{"compound": "Rb3SbS3", "space_group": "No. 198", "system": "antimony-121 Mössbauer spectra", "method": "r2SCAN+rVV10", "Sb isomer shift δ (vs. InSb) [mm/s]": -2.07, "Sb Mössbauer quadrupole coupling constant e²qQ [mm/s]": 11.63, "Vzz(Sb) [×10²¹ V/m²]": -26.5, "η of the EFG at Sb": 0.00}
{"compound": "TaReSi", "space_group": "No. 189", "measured": "TaReSi (orthorhombic TiFeSi type, Ima2): Debye temperature 338 K (ceramic, calorimetric, low-temperature specific heat)", "method": "r2SCAN meta-GGA", "remark": "metallic, and in good metals electrons carry most of the heat", "PBEsol Wiedemann-Franz electronic thermal conductivity κel at 300 K [W/m-K]": 4.6, "Pugh ratio (K/G)": 2.18, "compressional wave velocity [km/s]": 5.48, "transverse elastic wave velocity vt [km/s]": 2.92, "average sound velocity [km/s]": 3.26, "Debye temperature [K]": 396, "minimum lattice thermal conductivity [W/m-K]": 1.0}
{"compound": "CaAl3(BO3)4", "space_group": "No. 155", "method": "r2SCAN meta-GGA", "ΔHf [eV per atom]": -2.9}
{"compound": "YCuS2", "space_group": "No. 14", "measured": "YCuS2 (Pnma): volume 21.06 Å³/atom (diffraction)", "method": "r2SCAN meta-GGA", "volume [Å³ per atom]": 19}
{"compound": "LaPtZn", "space_group": "No. 189", "method": "r2SCAN meta-GGA", "bare Drude plasma energy [eV]": 3.70, "minimum Drude plasma frequency over polarization directions [eV]": 3.24, "energy of the lowest-lying plasmon [eV]": 12.00, "−Re(ε)/Im(ε) at a wavelength of 633 nm": 0.25, "fraction of incident sunlight absorbed by an opaque specimen [%]": 40, "visible light transmission (VLT) through a 10 nm film [%]": 30}
{"compound": "K2BiHgO4", "space_group": "No. 5", "method": "r2SCAN shifted to the HSE06 gap", "calculated E_onset − Eg [eV]": 0.21, "photon energy at which the direct absorption coefficient reaches 10 μm⁻¹ [eV]": 2.05, "direct optical absorption coefficient α at λ = 589 nm [per μm]": 20, "ideal solar cell efficiency for a 0.5 μm thick absorber with direct absorption only [%]": 18.5}
{"compound": "TiMnRu2", "space_group": "Fm-3m", "method": "r2SCAN meta-GGA", "remark": "metallic, and in good metals electrons carry most of the heat", "Pugh ratio (K/G)": 2.02, "compressional wave velocity [km/s]": 6.24, "transverse elastic wave velocity vt [km/s]": 3.41, "average sound velocity [km/s]": 3.80, "Debye temperature [K]": 470, "minimum lattice thermal conductivity [W/m-K]": 1.3}
{"compound": "CaPd4In2Al", "space_group": "No. 166", "method": "r2SCAN meta-GGA", "DOS at EF [per eV per atom]": 0.32}
{"compound": "ZrTaP", "space_group": "No. 62", "method": "r2SCAN meta-GGA", "number of electrons in occupied 4d states per Zr atom": 3.2, "occupied Zr 4d band centre relative to EF [eV]": -2.67, "number of electrons in occupied 5d states per Ta atom": 4.2, "occupied Ta 5d band centre relative to EF [eV]": -2.76, "number of electrons in occupied 3p states per P atom": 3.6, "occupied P 3p band centre relative to EF [eV]": -4.99}
{"compound": "LuPSe4", "space_group": "P-1", "method": "r2SCAN+rVV10", "Vzz(Lu) [×10²¹ V/m²]": -7.96, "η of the EFG at Lu": 0.67, "Lu NQCC (absolute value) [MHz]": 672, "highest-frequency Lu NQR line [MHz]": 137, "Vzz(P) [×10²¹ V/m²]": -1.45, "η of the EFG at P": 0.37}
{"compound": "Hf3Se2", "space_group": "No. 139", "method": "r2SCAN+rVV10", "ε2^inter(0.5 eV)": 11, "ε2^inter(0.75 eV)": 4.9, "ε2^inter(1 eV)": 5.8, "ε2^inter(1.25 eV)": 14, "ε2^inter(1.5 eV)": 13, "ε2^inter(2 eV)": 10}
{"compound": "BSe (boron monoselenide)", "space_group": "No. 164", "method": "r2SCAN+rVV10", "modulus of elasticity in shear [GPa]": 33.8, "elastic modulus (E) [GPa]": 82.5, "Poisson's ratio (μ)": 0.22, "density ρ [g/cm³]": 4.53, "incompressibility K [GPa]": 27.6, "A^U": 19}
{"compound": "SrBr2·6H2O", "space_group": "No. 150", "method": "GW (G0W0 from r2SCAN)", "calculated minimum vertical gap between the valence and conduction bands [eV]": 7.30, "QP renormalization factor Z_VBM": 0.82, "quasi-particle pole strength at the conduction band bottom": 0.87, "calculated band-gap energy (incl. SOC) [eV]": 7.26, "calculated spin-orbit-corrected direct band-gap energy [eV]": 7.26}
{"compound": "RaPb(SO4)2", "space_group": "No. 26", "method": "r2SCAN shifted to the HSE06 gap", "photon energy at which the direct absorption coefficient reaches 1 μm⁻¹ [eV]": 6.19, "calculated E_onset − Eg [eV]": 0.02, "photon energy at which the direct absorption coefficient reaches 10 μm⁻¹ [eV]": 6.51, "direct optical absorption coefficient α at λ = 589 nm [per μm]": 0.00, "ideal solar cell efficiency for a 0.5 μm thick absorber with direct absorption only [%]": 0.0}
{"compound": "Ba(PF6)Cl", "space_group": "No. 160", "method": "r2SCAN + SOC", "r2SCAN band gap with spin-orbit coupling [eV]": 6.22}
{"compound": "Ag3UCl2F6", "space_group": "No. 12", "method": "r2SCAN+U", "mh* at 11° from [101] [m_0]": 1.3, "mh* along b [m_0]": 2.3, "hole effective mass at 27° from the c axis [m_0]": 6.8}
{"compound": "Sc2CuZn5", "space_group": "No. 63", "method": "r2SCAN meta-GGA", "ε2^inter(3 eV)": 9.7, "ε2^inter(5 eV)": 8.1}
{"compound": "InTi3N2", "space_group": "No. 194", "method": "r2SCAN meta-GGA", "B0 [GPa]": 179}
{"compound": "C10H14Cl2CoN2O2", "space_group": "No. 2", "method": "r2SCAN+rVV10", "Vzz(N) [×10²¹ V/m²]": -6.71, "η of the EFG at N": 0.18, "N NQCC (absolute value) [MHz]": 3.32, "highest-frequency N NQR line [MHz]": 2.64, "Vzz(Co) [×10²¹ V/m²]": -11.6, "η of the EFG at Co": 0.63}
{"compound": "Ru3GaGe2", "space_group": "No. 123", "method": "r2SCAN meta-GGA", "closest Ru–Ge contact distance [Å]": 2.56, "closest Ru–Ga contact distance [Å]": 2.63}
{"compound": "Ga5Sn", "space_group": "No. 71", "method": "r2SCAN meta-GGA", "ε2^inter(3 eV)": 5.4, "ε2^inter(5 eV)": 1.5}
{"compound": "PtIn7GeO8", "space_group": "No. 216", "method": "r2SCAN meta-GGA", "average interband contribution to Im(ε) in the 800–2500 nm range": 0.26}
{"compound": "ScIr2Ga7", "space_group": "No. 139", "method": "r2SCAN meta-GGA", "average Bader volume per Sc atom [Å^3]": 11.3, "average Bader volume per Ir atom [Å^3]": 23.1, "average Bader volume per Ga atom [Å^3]": 16.1}
{"compound": "CoNiGe", "space_group": "No. 62", "method": "r2SCAN meta-GGA", "elastic modulus c44 [GPa]": 80.0, "elastic modulus c55 [GPa]": 57.1, "elastic modulus c66 [GPa]": 68.9}
{"compound": "LaCo2Sb2", "space_group": "No. 129", "method": "r2SCAN meta-GGA", "colour parameter L*": 70, "a* coordinate in CIELAB color space": 3, "b* value": -1, "CIELAB chroma C*": 3}
{"compound": "Sc6CoRu", "space_group": "No. 139", "method": "r2SCAN meta-GGA", "elastic modulus c11 [GPa]": 122, "elastic modulus c12 [GPa]": 64.2, "elastic modulus c13 [GPa]": 52.6, "elastic modulus c33 [GPa]": 92.5, "elastic modulus c44 [GPa]": 45.4, "elastic modulus c66 [GPa]": 55.1}
{"compound": "Fe5Pt4", "space_group": "I4/mmm", "method": "r2SCAN meta-GGA", "ε2^inter(3 eV)": 19, "ε2^inter(5 eV)": 6.4}
{"compound": "Li3Pd2Sn", "space_group": "Fddd", "method": "r2SCAN meta-GGA", "Re(ε) at 633 nm": -7.7, "ε2 at 633 nm": 14}
{"compound": "C13H10BF2N3", "space_group": "No. 9", "method": "r2SCAN+rVV10", "volume [Å³ per atom]": 9}
{"compound": "LaScAl2", "space_group": "P4/mmm", "method": "r2SCAN meta-GGA", "DOS at EF [per eV per atom]": 0.49}
{"compound": "CsYGeSe3", "space_group": "P21/m", "method": "r2SCAN+rVV10", "Vzz(Cs) [×10²¹ V/m²]": -7.72, "η of the EFG at Cs": 0.63, "Cs NQCC (absolute value) [MHz]": 0.640, "highest-frequency Cs NQR line [MHz]": 0.131, "Vzz(Y) [×10²¹ V/m²]": 0.78, "η of the EFG at Y": 0.57}
{"compound": "TiGeVO6", "space_group": "No. 102", "method": "r2SCAN+U", "Pugh ratio (K/G)": 1.79, "compressional wave velocity [km/s]": 8.98, "transverse elastic wave velocity vt [km/s]": 5.08, "average sound velocity [km/s]": 5.65, "Debye temperature [K]": 784, "minimum lattice thermal conductivity [W/m-K]": 2.3}